cubic zirconium chloronitride (P2$_1$3) by r²SCAN → ε$_∞$ (r2SCAN) 6.68 [observed: ZrNCl (R-3m): electronic permittivity 5 (in the basal plane, optical reflectivity)]
orthorhombic lanthanum magnesium oxide (La$_2$MgO$_4$) (Cmce) by r²SCAN → ε$_∞$ (r2SCAN) 4.46
orthorhombic YClF$_2$ (Cmcm) by r²SCAN → ε$_∞$ (r2SCAN) 3.01
monoclinic cesium hexachlorotantalate(V) (C2/c) by r²SCAN → ε$_∞$ (r2SCAN) 3.12
monoclinic BiSiS$_3$ (P2$_1$/c) by r²SCAN → ε$_∞$ (r2SCAN) 8.64
monoclinic potassium dicyanamide (C2) by r²SCAN → ε$_∞$ (r2SCAN) 2.27